Calculated properties

## rock salt ZnO with Be on 25% of the cation sites, stress-free, one quasi-random Zn36Be12O48 cell
r2SCAN+rVV10 results
remark: not checked against measurements
a-axis length: 4.222 angstrom

## Nb3Te4 (P63/m)
DFT (r2SCAN) results
remark: without dispersion, so weakly bound layers or chains may lie too far apart
unit cell dimension a: 10.814 angstrom
lattice parameter c: 3.661 angstrom
measured: a = 10.671, c = 3.647 Å (X-ray powder diffraction)

## wurtzite AlN with Lu on 16.7% of the cation sites, (0001) film at 0% biaxial strain, one quasi-random Al40Lu8N48 cell
DFT (LDA) results
remark: not checked against measurements
a-axis length: 3.189 angstrom
lattice constant c: 5.004 angstrom

## cubic Laves phase Au2Bi
DFT (r2SCAN) results
unit cell dimension a: 8.026 angstrom
measured: a = 7.96 Å (C15 (Cu2Mg type), diffraction)